compound & symmetry & theory & formation energy from the elements [eV atom⁻¹] & experiment \\
\hline
Cu1 Ge1 Si3 Zr2 & Cmcm, no. 63 & r²SCAN & -0.59 & - \\
double perovskite LiLa$_{2}$RuO$_{6}$ & - & r²SCAN & -2.73 & - \\
La2AlTe & Cmcm & r2SCAN+rVV10 & -1.12 & - \\
Ca4 Ir1 O6 & R$\bar{3}$c, no. 167 & HSE & -2.41 & - \\
Cs1 H1 O7 S2 & P$\bar{1}$, no. 2 & r2SCAN+rVV10 & -1.56 & - \\
Bi2 O10 Se1 Te2 & C2/c, no. 15 & r2SCAN+rVV10 & -1.17 & - \\
Na1 Si1 & C2/c, no. 15 & r²SCAN & -0.07 & - \\
Ag1 S1 Tl1 & Pnma, no. 62 & HSE06+D3 & -0.24 & formation enthalpy = -72.91 kJ/mol (298 K, EMF) \\
Nb3 O10 Sr4 & I4/mmm, no. 139 & r²SCAN & -3.08 & - \\
L21 Cu$_{2}$MnSn & - & r²SCAN & 0.01 & - \\
Sr2Fe2O5 & Fmmm & HSE & -2.30 & Sr2Fe2O5 (Ima2): formation enthalpy = -509.6 kcal/mol, or -2.455 eV/atom (298 K) \\
Ge6 Y5 & Cmmm, no. 65 & r²SCAN & -0.86 & - \\